DFT results

1. CuNiSn4 (P4/mmm): r²SCAN+rVV10 D(E) averaged from about 0.2 eV below to about 0.2 eV above E_F 0.340 states/eV per atom
2. intermetallic Rh₂In₃ (P3̄m1, trigonal), P = 4 GPa: r²SCAN+rVV10 D(E) averaged from about 0.2 eV below to about 0.2 eV above E_F 0.591 states/eV per atom
3. T′-La₂CuO₄, +2% biaxial strain parallel to (110): DFT (LDA) D(E) averaged from about 0.2 eV below to about 0.2 eV above E_F 0.151 states/eV per atom, strain energy E_s 10.03 meV atom⁻¹, ⟨σ_∥⟩ (tension positive) 5.669 GPa
4. V6N2O (P-31m): r²SCAN+rVV10 D(E) averaged from about 0.2 eV below to about 0.2 eV above E_F 0.718 states/eV per atom
5. calcium silver arsenide (Ca₄AgAs) (P2/m, monoclinic): r²SCAN+SOC D(E) averaged from about 0.2 eV below to about 0.2 eV above E_F 0.508 states/eV per atom
6. intermetallic ReNi₈ (I4/mmm, tetragonal): vdW-DF2 D(E) averaged from about 0.2 eV below to about 0.2 eV above E_F 1.421 states/eV per atom
7. barium phosphide (Ba₂P) (I4/mmm, tetragonal), in the Ba₂As lattice: DFT-r2SCAN D(E) averaged from about 0.2 eV below to about 0.2 eV above E_F 0.532 states/eV per atom
8. intermetallic TiNb₅ (Cmmm, orthorhombic), P = 7.5 GPa: DFT-HSE06 D(E) averaged from about 0.2 eV below to about 0.2 eV above E_F 1.067 states/eV per atom
9. Cu3Au-type HfPt₃: SCAN D(E) averaged from about 0.2 eV below to about 0.2 eV above E_F 0.051 states/eV per atom
10. titanium tantalum cobalt silicide (TiTaCo₂Si₂) (Amm2, orthorhombic): DFT-HSE06 D(E) averaged from about 0.2 eV below to about 0.2 eV above E_F 0.366 states/eV per atom
11. SrGe3Si (I4mm): DFT-PBEsol D(E) averaged from about 0.2 eV below to about 0.2 eV above E_F 0.399 states/eV per atom, orientationally averaged unscreened plasma frequency 6.251 eV, intraband plasma frequency ω_p (E ∥ ab) 7.365 eV, free-carrier plasma energy in the c direction 2.953 eV, ρ × λ (directional average) 11.56 10⁻¹⁶ Ω m², ρλ figure of merit for basal-plane transport 8.744 10⁻¹⁶ Ω m²
12. manganese cobalt germanide (Mn₂CoGe) (F4̄3m, cubic), -2% biaxial strain parallel to (001): DFT-r2SCAN (remark: doubtful: the run may have ended in a false, metastable or unconverged electronic or spin state) D(E) averaged from about 0.2 eV below to about 0.2 eV above E_F 0.464 states/eV per atom, avg. Fermi velocity v_F 4.255 10⁵ m/s, spin polarization near the Fermi level -19.03 %, maximum local spin moment 3.820 Bohr magnetons, strain energy E_s 0.113 meV atom⁻¹, ⟨σ_∥⟩ (tension positive) -0.009 GPa
13. copper silicide (Cu₂Si) (P4/nmm, tetragonal), in the Ni₂Si lattice: DFT (LDA) D(E) averaged from about 0.2 eV below to about 0.2 eV above E_F 0.277 states/eV per atom
14. intermetallic Cr₂Ni (Fmmm, orthorhombic): DFT-HSE06 D(E) averaged from about 0.2 eV below to about 0.2 eV above E_F 0.575 states/eV per atom, avg. Fermi velocity v_F 4.687 10⁵ m/s
15. vanadium chromium carbide (VCrC) (P3m1, trigonal): DFT-r2SCAN D(E) averaged from about 0.2 eV below to about 0.2 eV above E_F 0.548 states/eV per atom, avg. Fermi velocity v_F 3.657 10⁵ m/s
16. La₂PdZnAs₂O₂ (P4̄m2, tetragonal), -0.8% strain applied along the [100] axis: MS-B86bl D(E) averaged from about 0.2 eV below to about 0.2 eV above E_F 0.449 states/eV per atom
17. TiPdGe (P-62m): rSCAN D(E) averaged from about 0.2 eV below to about 0.2 eV above E_F 0.484 states/eV per atom
18. PdIn6 (P4/mmm): HISS+SOC D(E) averaged from about 0.2 eV below to about 0.2 eV above E_F 0.367 states/eV per atom
19. LaHfP2 (R-3m), on the lattice of SrHfP2: DFT (LDA) D(E) averaged from about 0.2 eV below to about 0.2 eV above E_F 0.374 states/eV per atom, avg. Fermi velocity v_F 6.488 10⁵ m/s
20. barium copper aluminum silicide (BaCuAlSi₂) (I4̄m2, tetragonal), +1.6% strain applied along the [001] axis: SG4 D(E) averaged from about 0.2 eV below to about 0.2 eV above E_F 0.271 states/eV per atom, strain energy E_s 1.571 meV atom⁻¹, tension-positive uniaxial stress 1.550 GPa
21. intermetallic TiMo₂Cr (P4/mmm, tetragonal): PBEsol+SOC D(E) averaged from about 0.2 eV below to about 0.2 eV above E_F 0.787 states/eV per atom
22. D019 Fe₃Sn: DFT-r2SCAN D(E) averaged from about 0.2 eV below to about 0.2 eV above E_F 0.532 states/eV per atom, spin polarization near the Fermi level -31.58 %, maximum local spin moment 2.795 Bohr magnetons [observed: ordered moment 2.2 μB (for Fe, saturation magnetisation)]
23. copper sulfide (Cu₃S₂) (R32, rhombohedral), in the Pd₃S₂ lattice: DFT-PBEsol (remark: doubtful: the average over energy may be far from the value at the Fermi level itself, and can even change the other way) D(E) averaged from about 0.2 eV below to about 0.2 eV above E_F 1.064 states/eV per atom
24. intermetallic MoSn₂ (I4/mcm, tetragonal): DFT-PBEsol D(E) averaged from about 0.2 eV below to about 0.2 eV above E_F 0.489 states/eV per atom, Hill shear modulus 83.45 GPa, polycrystalline Young's modulus (Hill) 206.4 GPa, stiffness matrix element C11 241.0 GPa, stiffness matrix element C12 61.40 GPa, stiffness matrix element C13 78.30 GPa